DFT results

With optB88-vdW, we obtain for Cu1 In3 K2 Se6 [C2/c] a lattice constant a of 11.585 Å, a unit-cell parameter b of 11.590 Å, a unit-cell parameter c of 21.454 Å and a unit cell parameter beta of 97.99 degrees.

With revPBE, we obtain for bis-boronic acid [P2_1/c] (remark: it relaxed far from the starting structure) a mean atomic volume of 15.6 Å3/atom. In the lab, H4B2O4 (P21/c) shows a volume of 8.98 Å³/atom (273 K, diffraction).

Calculations on cadmium stannate [Pbam] with HSEsol yield a calculated Eg^dir of 2.14 eV.

With SCAN, we obtain for Nb2AlC MAX phase [P63/mmc] a compression modulus of 187 GPa. When it is measured, the bulk modulus is 165 GPa (polycrystal, ultrasonic speeds of sound).

Calculations on Ga2 Ge1 Na2 S6 [Fdd2] (geometry: r2SCAN) with GLLB-SC yield a calculated Eg^dir of 4.76 eV. When it is measured, the band gap is 3.29 eV (orthorhombic).

With LAK, we obtain for B2 TiOs [Pm-3m] a lattice constant a of 3.109 Å. When it is measured, a = 3.07 Å (CsCl type).

With HSE06, we obtain for columbite calcium metaniobate a calculated Eg^dir of 5.54 eV.

With PBE, we obtain for hexagonal CrH [P63/mmc] an aggregate shear modulus of 160 GPa, an isotropic Young's modulus of 395 GPa, a polycrystalline Poisson's ratio ν of 0.236, a C11 of 434 GPa, a C12 of 167 GPa and a C13 of 142 GPa.

Calculations on huanzalaite (magnesium tungstate) with AM05 yield a mean atomic volume of 11.0 Å3/atom. Experimentally, it has a volume of 11.00 Å³/atom (diffraction).

With r2SCAN+D4, we obtain for BaAg2SnS4 [I222] a mean atomic volume of 25.1 Å3/atom. Experiment gives BaAg2SnS4 (I222) a volume of 24.78 Å³/atom (diffraction).

With r2SCAN, we obtain for rhombohedral bismuth triiodide a formation enthalpy of -0.53 eV/atom. Experiment gives it a formation enthalpy of -150.7 kJ/mol (298 K).

With TASK, we obtain for B5 Ba1 K1 O9 [P2_1/c] (geometry: r2SCAN) a calculated Eg^dir of 7.82 eV.

With r2SCANh, we obtain for sodium molybdate [Fd-3m] a mean atomic volume of 13.2 Å3/atom. In the lab, it shows a volume of 13.50 Å³/atom (298 K, diffraction).

Calculations on C-type gadolinia (geometry: r2SCAN) with r2SCANh yield a calculated electronic band gap of 4.86 eV. When it is measured, the band gap is 5.3 eV (approximate).

Calculations on monoclinic germanium phosphide [C2/m] with r2SCAN yield a formation enthalpy of -0.02 eV/atom. In the lab, it shows a formation enthalpy of -21 kJ/mol (298.15 K).

With vdW-DF-cx, we obtain for NdScO3 [Pnma] a mean atomic volume of 12.8 Å3/atom. Experiment gives NdScO3 (Pnma) a volume of 12.91 Å³/atom (diffraction).

With r2SCAN+D3, we obtain for BaMgF4 [Cmc21] a mean atomic volume of 14.3 Å3/atom. As measured, it has a volume of 14.53 Å³/atom (250 K, diffraction).

With rVV10, we obtain for Co3 Nb1 [P6_3mc] a lattice constant a of 4.733 Å and a unit-cell parameter c of 15.524 Å.

Calculations on perovskite potassium cobalt fluoride with HSEsol yield a mean atomic volume of 13.1 Å3/atom. In the lab, it shows a volume of 13.49 Å³/atom (diffraction).

With B3LYP, we obtain for Sm-211 (BaSm2CuO5) (remark: 4f levels left out) a calculated electronic band gap of 3.53 eV.

With r2SCAN+rVV10, we obtain for Cu1 Ga3 K2 Se6 [C2/c] a calculated electronic band gap of 1.66 eV.

Calculations on C15 LaRu2 [Fd-3m] with vdW-DF3-opt2 yield a formation enthalpy of -0.11 eV/atom.

Calculations on MnIrSn [F-43m] with PET-OMATPES (a learned potential that was trained on r2SCAN), at its own relaxed structure and not DFT's yield a formation enthalpy of -0.34 eV/atom.

Calculations on Rh1 Sn2 [I4/mcm] with HSE06 yield a lattice constant a of 6.317 Å and a unit-cell parameter c of 5.855 Å. When it is measured, a = 6.398, c = 5.643 Å (CuAl2 type (C16), high-temperature modification, X-ray diffraction).